{"formula": "perovskite MgGeO3", "sg": "Pnma", "experiment": "MgGeO3 (C2/c): volume = 10.88 Å³/atom (293 K, diffraction)", "xc": "SCAN+rVV10", "volume per atom [Å³ per atom]": 9}
{"formula": "TaIrRhZn", "sg": "#119", "case": "[001] axis strained uniaxially by +1.5%", "xc": "HSE06", "volume per atom [Å³ per atom]": 15}
{"formula": "MgLa₂TiO₆", "sg": "#148", "experiment": "MgLa2TiO6 (P21/c): volume = 12.10 Å³/atom (diffraction)", "xc": "PBEsol", "volume per atom [Å³ per atom]": 12}
{"formula": "InGaAl2Sb3As", "sg": "Cm", "xc": "PET-OMAD-S (machine-learned potential)", "volume per atom [Å³ per atom]": 29}
{"formula": "Zr2CoIr3In2", "sg": "C222", "xc": "r²SCAN", "volume per atom [Å³ per atom]": 17}
{"formula": "LaCuAl3", "sg": "I4mm", "xc": "r²SCAN", "volume per atom [Å³ per atom]": 20}
{"formula": "KIF₂", "sg": "#194", "xc": "LDA", "volume per atom [Å³ per atom]": 23}
{"formula": "HfGa₂Al", "sg": "#139", "xc": "WC", "volume per atom [Å³ per atom]": 17}
{"formula": "TiMo₂Ru₃", "sg": "#123", "xc": "r²SCAN", "volume per atom [Å³ per atom]": 15}
{"formula": "NaCl-type ScP", "experiment": "volume = 18.74 Å³/atom (diffraction)", "xc": "HISS", "volume per atom [Å³ per atom]": 19}
{"formula": "TaV2C3", "sg": "P-6m2", "xc": "SevenNet-l3i5 (machine-learned potential)", "volume per atom [Å³ per atom]": 10}
{"formula": "L12 FePd3", "sg": "Pm-3m", "case": "+4.5% biaxial strain in the (110) plane", "xc": "HSE06", "volume per atom [Å³ per atom]": 15}